DFT results

A neutral S vacancy in Hg4SSe2Te (I-42m) (32-atom cell) was studied in DFT-HSE06, where its calculated maximum bandgap in the neighbourhood of the Fermi energy equals 0.673 eV and its calculated gap between the highest occupied and lowest unoccupied levels equals 0.673 eV.
Within DFT-PBEsol, BaAuSbTe3 (#11) is found to have a calculated maximum bandgap in the neighbourhood of the Fermi energy of 0.278 eV and a calculated gap between the highest occupied and lowest unoccupied levels of 0.278 eV.
Cd at the Ga position (CdGa) (next to 3 As and 1 P) in ordered Ga0.75Al0.25P0.25As0.75 (#25) (1/12 substitution) was studied in DFT-HSE06, where its calculated maximum bandgap in the neighbourhood of the Fermi energy equals 1.666 eV and its calculated gap between the highest occupied and lowest unoccupied levels equals 0.000 eV.
Within DFT (LDA), Zr3S5Se (#1) is found to have a calculated maximum bandgap in the neighbourhood of the Fermi energy of 0.650 eV and a calculated gap between the highest occupied and lowest unoccupied levels of 0.650 eV.
Cd5ZnS6 (#6) was studied in DFT-PBEsol, where its calculated maximum bandgap in the neighbourhood of the Fermi energy equals 1.086 eV and its calculated gap between the highest occupied and lowest unoccupied levels equals 1.086 eV.
Within DFT-HSE06, S at the O position (SO) (next to 1 Mo) in La6MoO12 (#148) (4.17% S doping) is found to have a calculated maximum bandgap in the neighbourhood of the Fermi energy of 3.333 eV and a calculated gap between the highest occupied and lowest unoccupied levels of 3.333 eV.
Ag at the Cd position (AgCd) in CdInGaO4 (#8) (1/4 substitution) was studied in DFT-r2SCAN, where its calculated maximum bandgap in the neighbourhood of the Fermi energy equals 0.360 eV and its calculated gap between the highest occupied and lowest unoccupied levels equals 0.360 eV.
Within PBEsol0, a neutral O vacancy in Ca3RhFeO6 (R-3c) (44-atom cell) is found to have a calculated maximum bandgap in the neighbourhood of the Fermi energy of 2.847 eV, a calculated gap between the highest occupied and lowest unoccupied levels of 2.847 eV, a cell spin magnetic moment of 20 μ_B and a largest local spin magnetic moment μ_spin of 4.076 μ_B.
Ga5AlN6 (#21) was studied in DFT-HSE06, where its calculated maximum bandgap in the neighbourhood of the Fermi energy equals 3.418 eV and its calculated gap between the highest occupied and lowest unoccupied levels equals 3.418 eV.
Fe substituting for Ge in ScGeNbO6 (P42nm) (25% Fe) was studied in DFT-r2SCAN (remark: doubtful), where its calculated maximum bandgap in the neighbourhood of the Fermi energy equals 0.764 eV.
Ag3TiF7 (R3m) was studied in DFT-HSE06, where its calculated maximum bandgap in the neighbourhood of the Fermi energy equals 3.651 eV and its calculated gap between the highest occupied and lowest unoccupied levels equals 3.651 eV.
Within HSE06+D3(BJ), 1T-platinum disulfide is found to have a calculated maximum bandgap in the neighbourhood of the Fermi energy of 1.170 eV and a calculated gap between the highest occupied and lowest unoccupied levels of 1.170 eV. Experiment gives it a band gap of 0.95 eV.
CsNiC2N2Cl (I4/mmm) was studied in DFT-HSE06 (remark: doubtful: the step to a band edge, which was taken from another method's bands, may not hold here), where its calculated maximum bandgap in the neighbourhood of the Fermi energy equals 3.431 eV and its calculated gap between the highest occupied and lowest unoccupied levels equals 3.431 eV.
Na2PtSe2 (#36) was studied in evGW0@r2SCAN, where its calculated maximum bandgap in the neighbourhood of the Fermi energy equals 2.185 eV and its calculated gap between the highest occupied and lowest unoccupied levels equals 2.185 eV.
Within r2SCAN+rVV10, Sn at the Ca position (SnCa) in scheelite-type calcium molybdate (#88) (1/4 substitution) is found to have a calculated maximum bandgap in the neighbourhood of the Fermi energy of 2.176 eV and a calculated gap between the highest occupied and lowest unoccupied levels of 2.176 eV. Experimentally, undoped CaMoO4 (I41/a) has a band gap of 4.76 eV (single crystal, optical absorption edge).
karrooite (MgTi2O5) (Cmcm) was studied in DSH, where its calculated maximum bandgap in the neighbourhood of the Fermi energy equals 5.985 eV and its calculated gap between the highest occupied and lowest unoccupied levels equals 5.985 eV. In the lab, it shows a band gap of 3.6 eV (298 K).
A neutral Se vacancy (next to 2 Hf and 1 Te) in HfTeSe4 (C2/m) (36-atom cell) was studied in HSE06+D3(BJ), where its calculated maximum bandgap in the neighbourhood of the Fermi energy equals 1.114 eV and its calculated gap between the highest occupied and lowest unoccupied levels equals 1.114 eV.
Within DFT-r2SCAN, Pb at the In position (PbIn) in ScInS2 (#166) (1/7 substitution) (remark: doubtful: the cells may differ in a second way, such as a distortion that only some of them made, so their differences needn't come from the stated change) is found to have a calculated maximum bandgap in the neighbourhood of the Fermi energy of 0.425 eV.
Co at the S position (CoS) (site 3 of 3) in titanium trisulfide (#11) (1/24 substitution) was studied in DFT-HSE06, where its calculated maximum bandgap in the neighbourhood of the Fermi energy equals 0.562 eV, its calculated gap between the highest occupied and lowest unoccupied levels equals 0.562 eV, its cell spin magnetic moment equals 1 μ_B and its largest local spin magnetic moment μ_spin equals 1.963 μ_B. As measured, undoped TiS3 (P21/m) has a band gap of 1.3 eV.
Within HSE06+SOC, a neutral S monovacancy (VS) in Mn2SCl2 (#12) (30-atom supercell) is found to have a calculated maximum bandgap in the neighbourhood of the Fermi energy of 1.711 eV, a calculated gap between the highest occupied and lowest unoccupied levels of 1.711 eV, a cell spin magnetic moment of 0.037 μ_B, a largest local spin magnetic moment μ_spin of 4.515 μ_B and a max. abs. orbital moment on a single atom of 0.001 μ_B.
Within DFT-HSE06, cadmium selenide (#225) is found to have a calculated maximum bandgap in the neighbourhood of the Fermi energy of 0.305 eV and a calculated gap between the highest occupied and lowest unoccupied levels of 0.305 eV. Experimentally, CdSe (phase not stated) has a band gap of 1.8 eV (bulk value).
Cs substituting for Rb (next to 4 Au and 2 Br) in Rb3AuBr2 (I4/mmm) (1 in 15) was studied in DFT-HSE06, where its calculated maximum bandgap in the neighbourhood of the Fermi energy equals 3.425 eV and its calculated gap between the highest occupied and lowest unoccupied levels equals 3.425 eV.
Si at the P position (SiP) (next to 4 Ga) in ordered Ga0.75Al0.25P0.5As0.5 (#6) (1/8 substitution) was studied in revTPSS, where its calculated maximum bandgap in the neighbourhood of the Fermi energy equals 1.232 eV and its calculated gap between the highest occupied and lowest unoccupied levels equals 0.000 eV.
ordered Cd0.5Hg0.5Te (#156) was studied in HLE17, where its calculated maximum bandgap in the neighbourhood of the Fermi energy equals 0.349 eV and its calculated gap between the highest occupied and lowest unoccupied levels equals 0.349 eV.
A neutral Ti monovacancy (VTi) in a sheet of ZrTi2Sn2Se10 (30-atom supercell) was studied in DFT-r2SCAN (remark: doubtful: the cell, or its vacuum, may be too small for this result), where its calculated maximum bandgap in the neighbourhood of the Fermi energy equals 0.434 eV.
Within DFT-HSE06, a neutral N monovacancy (VN) (site 3 of 3) in ScInGaN3 (#5) (36-atom supercell) is found to have a calculated maximum bandgap in the neighbourhood of the Fermi energy of 1.529 eV and a calculated gap between the highest occupied and lowest unoccupied levels of 0.000 eV.
Within HISS, a neutral O interstitial in Y2InAlN4 (Pm) (32-atom cell) is found to have a calculated maximum bandgap in the neighbourhood of the Fermi energy of 2.946 eV and a calculated gap between the highest occupied and lowest unoccupied levels of 2.946 eV.
A neutral Na monovacancy (VNa) in NaMg2AlS4 (#121) (64-atom supercell) was studied in DFT-PBEsol, where its calculated maximum bandgap in the neighbourhood of the Fermi energy equals 3.112 eV and its calculated gap between the highest occupied and lowest unoccupied levels equals 0.053 eV.
Within GW (G₀W₀@r2SCAN), ordered BaZr0.5Ti0.5O3 (#99) is found to have a calculated maximum bandgap in the neighbourhood of the Fermi energy of 4.119 eV and a calculated gap between the highest occupied and lowest unoccupied levels of 4.119 eV. When BaZr0.5Ti0.5O3 (alloy, Pm-3m) is measured, the band gap is 3.3 eV (diffuse reflectance).
Within HISS, a neutral Mg-on-Ga antisite (4-fold site) in MgZnGa4O8 (C2/m) (28-atom cell) is found to have a calculated maximum bandgap in the neighbourhood of the Fermi energy of 3.596 eV, a calculated gap between the highest occupied and lowest unoccupied levels of 0.982 eV, a cell spin magnetic moment of 1 μ_B and a largest local spin magnetic moment μ_spin of 0.303 μ_B. Experimentally, undoped Zn0.5Mg0.5Ga2O4 (alloy, spinel, Fd-3m) has an optical gap of 4.75 eV (single crystal, pseudo-direct, optical absorption).
magnesium orthogermanate (#227) was studied in r2SCAN50, where its calculated maximum bandgap in the neighbourhood of the Fermi energy equals 9.324 eV and its calculated gap between the highest occupied and lowest unoccupied levels equals 9.324 eV. Experiment gives Mg2GeO4 (spinel, Fd-3m) an optical gap of 5.1 eV (film, spectroscopic ellipsometry).
Au substituting for V in LuVO4 (C2/c) (1 in 4) was studied in PBE0, where its calculated maximum bandgap in the neighbourhood of the Fermi energy equals 3.364 eV and its calculated gap between the highest occupied and lowest unoccupied levels equals 3.364 eV. As measured, undoped LuVO4 (I41/amd) has a band gap of 3.8 eV (single crystal).